Calculated properties

crystal & symmetry & system & lab value & theory & remark & result \\
\hline
Mg$_4$Cd$_2$TeSe$_5$ & #1 & - & - & PET-OMAD-S (machine-learned potential) & - & bulk modulus K 46 GPa \\
Mg3HgSe4 & R-3m & - & - & MACE-MPA-0 (machine-learned potential) & - & volume 22 Å^3/atom \\
AgLa2Y & I-4m2 & on the lattice of MgLa2Y & - & mBEEF & - & mean magnitude of the group velocity on the Fermi surface 2.340 10⁵ m/s \\
BaPd2Sn & R-3m & - & - & SCAN+rVV10 & - & formation enthalpy -0.8 eV/atom \\
CaPtPb$_2$O$_6$ & #65 & at 5 GPa & - & r2SCAN & - & calculated energy gap 0.0 eV \\
ordered Sn$_{0.25}$Si$_{0.125}$Ge$_{0.625}$ & #8 & - & - & LDA & - & volume 25 Å^3/atom \\
SnGe$_7$Si$_4$ & #1 & +1.6% biaxial strain in the (001) plane, other dimensions held & - & r2SCAN & without LO-TO splitting & ω$_{max}$(Γ) 450 cm^-1 \\
PtPd$_5$ & #187 & - & - & r2SCAN & - & bulk resistivity × MFP, c direction 8.353 10⁻¹⁶ Ω m² \\
L10 NbIr & - & -1% uniaxial strain along [100] & - & HSE06 & without LO-TO splitting & ω$_{max}$(Γ) 212 cm^-1 \\
ordered Ti$_3$Ge$_{0.5}$Si$_{0.5}$ & #187 & - & - & WC & - & density of electronic states g(E) within roughly 0.2 eV on either side of the Fermi level 0.877 states/eV per atom \\
CuInSSe & #24 & -1.5% uniaxial strain along [001] & - & r2SCAN+SOC & - & volume 23 Å^3/atom \\
Nb2CrRu & Fm-3m & - & - & PET-OMAD-S (machine-learned potential) & - & bulk modulus K 218 GPa \\
GaN & #136 & - & GaN (P63mc): volume = 11.52 Å³/atom (diffraction) & PBEsol & - & volume 12 Å^3/atom \\
InHCl2 & R-3m & - & - & PET-MAD-S 1.6 (machine-learned potential) & - & volume 32 Å^3/atom \\
TaP & I41md & -3.6% uniaxial strain along [001] & unstrained TaP (I41md): highest zone-centre phonon = 411 cm⁻¹ (single crystal, Raman at room temperature) & optB88-vdW & without LO-TO splitting & ω$_{max}$(Γ) 416 cm^-1 \\
GaAl$_2$N$_3$ & #164 & +3.6% shear strain between [0001] and [1-100] & - & rMS-RPBEl & - & strain-induced change in total energy 5.412 meV per atom; σ$_{shear}$ 5.219 GPa \\
SrZrPd$_2$ & #123 & -0.5% biaxial strain in the (001) plane & - & rSCAN & - & density of electronic states g(E) within roughly 0.2 eV on either side of the Fermi level 0.623 states/eV per atom; mean magnitude of the group velocity on the Fermi surface 4.271 10⁵ m/s \\
NaAlBiH & #186 & - & - & HSE06 & without LO-TO splitting & ω$_{max}$(Γ) 1660 cm^-1 \\
Hf$_8$Rh$_2$AgAu & #139 & - & - & PBEsol & - & lowest zone-centre optic mode frequency (negative when imaginary) 58.64 cm^-1 \\
Cs$_2$Sr$_2$PBi & #99 & - & - & SevenNet-l3i5 (machine-learned potential) & - & C$_{44}$ 0.77 GPa; Hill-averaged Poisson ratio 0.411; speed of sound (longitudinal, polycrystalline) 2.309 km s⁻¹; polycrystalline transverse sound velocity 0.897 km s⁻¹; θ$_D$ from elastic constants 84.43 K \\
ordered InAs$_{0.5}$Sb$_{0.5}$ & #25 & - & - & r2SCAN & - & calculated density 5.573 g/cc; average distance from each atom to its closest neighbor 2.707 Å; a 4.477 Å; b lattice parameter 13.49 Å; unit-cell edge length c 6.310 Å; average distance from the In site to its 4 nearest neighbors 2.745 Å \\
VS$_2$ & #166 & +1.6% biaxial strain in the (0001) plane & - & HSE06+D3(BJ) & - & density of electronic states g(E) within roughly 0.2 eV on either side of the Fermi level 0.044 states/eV per atom; spin polarisation near the Fermi level -99.93 %; maximum local spin moment 1.096 μ_B; strain-induced change in total energy 11.24 meV per atom; average in-plane stress (tensile positive) -4.295 GPa \\
Cd2Sn3O8 & C2/m & at 1.5 GPa & - & r2SCAN0 & - & calculated E$_g$^dir 4.254 eV \\
Ga3AlP2Sb2 & P3m1 & -1% uniaxial strain along [11-20] & - & r2SCAN & - & volume 24 Å^3/atom \\
LaLu$_2$In & #123 & - & - & HSE06 & - & density of electronic states g(E) within roughly 0.2 eV on either side of the Fermi level 0.770 states/eV per atom; mean magnitude of the group velocity on the Fermi surface 3.403 10⁵ m/s \\
ordered Sc$_{0.4}$In$_{0.4}$Al$_{0.2}$N & #166 & at 4.5 GPa & - & SOGGA & - & volume 11 Å^3/atom \\
LiInSSe & I212121 & -3% uniaxial strain along [100] & - & PBEsol & without LO-TO splitting & ω$_{max}$(Γ) 375 cm^-1 \\
Zn$_6$SeTe$_5$ & #25 & - & - & PET-MAD-S 1.6 (machine-learned potential) & - & bulk modulus K 49 GPa \\
BaCdOS & #186 & - & - & PBEsol+D3 & doubtful: it includes the strain energy of another functional's geometry & formation enthalpy -1.7 eV/atom \\
ordered ZnS$_{0.75}$Te$_{0.25}$ & #115 & - & - & PET-OMat-S (machine-learned potential) & - & formation enthalpy -0.7 eV/atom \\
ordered Ta$_{0.5}$Nb$_{0.5}$W$_3$ & #65 & - & - & LDA & doubtful: it includes the strain energy of another functional's geometry & formation enthalpy -0.1 eV/atom \\
SrPtCu & #187 & on the lattice of SrPtZn & - & r2SCAN & - & 300 K lattice-scattering resistivity in the basal plane 6.010 uOhm cm; phonon-induced electrical resistivity in the c direction at room temperature 18.33 uOhm cm; λ 0.140; electron mean free path at room temperature 22.97 nm \\